Calculated properties

Q: What does DFT-PBEsol give for TaMoCN (P3m1)?
A: The volume per atom is 10.5 A^3/atom.

Q: What does PET-OMat-S (machine-learned potential) give for cubic titanium(II) bromide (Fm3̄m, no. 225)?
A: The volume per atom is 24.8 A^3/atom.

Q: What does PET-OMat-S+D3(BJ) (machine-learned potential) give for delafossite copper(I) aluminate (R3̄m, no. 166) (pressure: 4 GPa)?
A: The volume per atom is 9.7 A^3/atom.
Experimentally, CuAlO2 (R-3m) at ambient pressure has a volume of 10.04 Å³/atom (diffraction).

Q: What does DFT-PBE give for trigonal AlBNP (P3m1, no. 156) (-1% strain applied along the [112̄0] axis)?
A: The hole effective mass m_h* harmonically averaged over directions is 0.396 m_e, the strain energy E_s is 1.284 meV atom⁻¹ and the uniaxial stress σ (positive in tension) is -3.460 GPa.